With r2SCAN, we obtain for LaYBi2O4Se2 in Amm2 a mean atomic volume of 19 Å³/atom.

Calculations on TiRu$_{6}$P$_{4}$ in P$\bar{6}$m2 with r2SCAN yield a mean atomic volume of 13 Å³/atom.

With PBEsol, we obtain for TaVIr2O8 in Immm (+1% biaxial strain in the (001) plane) a mean atomic volume of 11 Å³/atom.

Calculations on CaPtAuIn in R3m with AM05 yield a mean atomic volume of 21 Å³/atom.

With r2SCAN, we obtain for BeOsPb in I4mm a mean atomic volume of 16 Å³/atom.

Calculations on Al2Si2S3O3 in P1 with optB88-vdW yield a mean atomic volume of 15 Å³/atom.

With PBEsol, we obtain for ordered Mg$_{0.6}$Zn$_{0.4}$Se in R$\bar{3}$m a mean atomic volume of 19 Å³/atom.

Calculations on 2H-silicon carbide (uniaxial strain ∥ [1$\bar{1}$00]: -0.8%) with EDIP (force field) yield a mean atomic volume of 10 Å³/atom. In experiments on unstrained SiC (P63mc), the volume is 10.34 Å³/atom (diffraction).

With mBEEF, we obtain for TaTiWMo in F$\bar{4}$3m a mean atomic volume of 16 Å³/atom.

With PBEsol, we obtain for ordered CdS$_{0.5}$Se$_{0.5}$ in I4$_{1}$/amd ((001)-plane biaxial strain: +1.5%) a mean atomic volume of 21 Å³/atom.

Calculations on GaAlNAs in P222$_{1}$ with r2SCAN yield a mean atomic volume of 16 Å³/atom.

Calculations on Ti$_{2}$Co$_{2}$NiAl in P2/m with PBEsol yield a mean atomic volume of 12 Å³/atom.

Calculations on La$_{3}$MoO$_{6}$ in R$\bar{3}$ with r2SCAN (remark: not the ground state) yield a mean atomic volume of 16 Å³/atom.

Calculations on Sc2AgIn in Fm-3m with r2SCAN yield a mean atomic volume of 21 Å³/atom.

With PBEsol, we obtain for tin monosulfide in Pnma a mean atomic volume of 23 Å³/atom. In the lab, SnS (Pnma) shows a volume of 24.54 Å³/atom (diffraction).

Calculations on WMo$_{2}$Se$_{2}$Te$_{4}$ in P$\bar{6}$m2 ((0001)-plane biaxial strain: -1.5%) with LDA yield a mean atomic volume of 23 Å³/atom.